Simulation summary

According to WC, Al2CoTi (space group P4/mmm) has a DOS near EF (about ±0.2 eV) of 0.867 states/eV per atom, an average band velocity magnitude at EF of 3.120 10⁵ m/s, a spin polarisation of the electronic states near the Fermi level of -2.97 % and a maximum atom-resolved spin moment of 0.344 Bohr magnetons.

According to DFT-HSE06, GaIn3Mg4 (space group P4/mmm) has a DOS near EF (about ±0.2 eV) of 0.362 states/eV per atom.

At the DFT-PBEsol level, Cu3AsTe2Se2 (space group C2) (+1% uniaxial strain along [001]) shows a DOS near EF (about ±0.2 eV) of 0.365 states/eV per atom, a ΔE vs. the undeformed cell of 0.304 meV atom⁻¹ and a uniaxial normal stress (compression negative) of 0.398 GPa.

At the DFT-PBEsol level, Ir3Ca2Si (space group R-3m) shows a DOS near EF (about ±0.2 eV) of 0.636 states/eV per atom, an arithmetic mean of the Voigt and Reuss shear moduli of 65.55 GPa, a Young's modulus (Voigt–Reuss–Hill average) of 173.3 GPa, an elastic tensor component C11 of 283.1 GPa, an elastic tensor component C12 of 119.9 GPa and an elastic tensor component C13 of 101.7 GPa.

In experiments on SnFe3 (P63/mmc), the ordered moment is 2.27 μB (single crystal, for Fe, 2 K, SQUID saturation magnetisation per Fe). According to AM05, D019 SnFe3 has a DOS near EF (about ±0.2 eV) of 0.670 states/eV per atom, a spin polarisation of the electronic states near the Fermi level of -13.52 % and a maximum atom-resolved spin moment of 2.205 Bohr magnetons.

At the DFT-HSE06 level, AuHf4GeC2 (space group P-6m2) (remark: doubtful: the average over energy may be far from the value at the Fermi level itself, and can even change the other way) shows a DOS near EF (about ±0.2 eV) of 0.380 states/eV per atom.

According to optB86b-vdW, Nb3TaC2N2 (space group P3m1) has a DOS near EF (about ±0.2 eV) of 0.530 states/eV per atom.

At the rVV10 level, V2WS2Se4 (space group Cm) shows a DOS near EF (about ±0.2 eV) of 0.408 states/eV per atom, a spin polarisation of the electronic states near the Fermi level of 6.35 %, an arithmetic mean of the Voigt and Reuss shear moduli of 27.84 GPa, a Young's modulus (Voigt–Reuss–Hill average) of 69.97 GPa, a maximum atom-resolved spin moment of 0.795 Bohr magnetons and a ν (Hill average) of 0.257.

At the GAM level, In (space group I4/mmm) (remark: doubtful: the k-mesh, or the interpolation on it, may be too coarse) shows a DOS near EF (about ±0.2 eV) of 0.492 states/eV per atom.

At the DFT-PBEsol level, CdCu4Sc (space group F-43m) shows a DOS near EF (about ±0.2 eV) of 0.512 states/eV per atom, an arithmetic mean of the Voigt and Reuss shear moduli of 62.58 GPa, a Young's modulus (Voigt–Reuss–Hill average) of 161.7 GPa, an elastic tensor component C11 of 196.6 GPa, an elastic tensor component C12 of 95.98 GPa and an elastic tensor component C44 of 72.41 GPa.

At the mBEEF level, PtCo2Ni (space group P4/mmm) shows a DOS near EF (about ±0.2 eV) of 0.698 states/eV per atom, an average band velocity magnitude at EF of 3.825 10⁵ m/s, a spin polarisation of the electronic states near the Fermi level of -62.84 % and a maximum atom-resolved spin moment of 2.086 Bohr magnetons.

According to HSEsol, ZnTa4C2P (space group P-6m2) has a DOS near EF (about ±0.2 eV) of 0.242 states/eV per atom.